Computed values

At the phonons alone in PBEsol, at 300 K level, ScTi2N3 (space group I4/mmm) shows a mean free path of electrons at 300 K of 4.3 nm.

At the r2SCAN+rVV10 level, Zn2SiSe4 (space group I-4) shows a magnetic moment of 0.0 μB/atom.

At the r2SCAN meta-GGA level, Tb3MgCd2 (space group Cmmm) (remark: 4f moments left out) shows a magnetic moment of 0.0 μB/atom.

According to r2SCAN meta-GGA, SrGa2Te4 (space group Cccm) has a shear modulus of 16 GPa and a Young's modulus of 40 GPa.

According to an optimally tuned hybrid with spin-orbit coupling, Zn2TaN3 (space group Cmc21) has a theoretical band gap of 3.6 eV. Measurements on Zn2TaN3 (alloy, P63mc) find a band gap of 2.4 eV (film, UV-Vis absorption).

According to r2SCAN meta-GGA, Cu2BS3 (space group Cmc21) has a density of 4.26 g/cm³, an energy above competing phases of 18 meV/atom, a cohesive energy of 4.21 eV/atom and a states at Fermi level of 0.66 per eV per atom.

According to r2SCAN meta-GGA, Sc2TiO5 (space group Cmc21) has a lattice thermal conductivity in its best direction at 300 K by the Boltzmann equation in r2SCAN of 9.38 W/(m K).

At the r2SCAN+U level, CoO2 (space group C2/m) shows a free path beyond which half of the heat is carried at 300 K by the Boltzmann equation in r2SCAN+U of 91.9 nm and a share of the heat-carrying phonons' scattering that is by four-phonon collisions at 300 K by the Boltzmann equation in r2SCAN+U of 4.0 %.

At the r2SCAN meta-GGA level, Y6N5 (space group C2/m) shows a bulk modulus of 138 GPa.

At the r2SCAN+U+rVV10 level, Li3Mn2Cl8 (space group C2/m) shows a bulk modulus of 26 GPa.

At the HSE06+D3 level, Na3Sb (space group P63/mmc) shows a volume of 27 Å³/atom. In the lab, it shows a volume of 29.48 Å³/atom (diffraction).

At the r2SCAN+rVV10 level, the In5As3S3(132) surface (space group Pmm2) shows a surface energy of 0.6 J/m2.

At the r2SCAN meta-GGA level, Ti3NbC (space group C2/m) shows a density of 5.53 g/cm³, an energy above competing phases of 98 meV/atom, a cohesive energy of 5.97 eV/atom and a states at Fermi level of 0.82 per eV per atom.

According to r2SCAN meta-GGA, the olivine-type LiInSiO4(121) surface has a surface energy of 1.3 J/m2.

According to HSE06 hybrid DFT, Cu2CdGeTe2S2 (space group C2) has a theoretical least direct gap of 1.09 eV and a theoretical band gap with spin-orbit coupling of 1.01 eV.

At the r2SCAN meta-GGA level, the Nb2V2C3(31-1) surface (space group C2/m) shows a work function of 4.0 eV.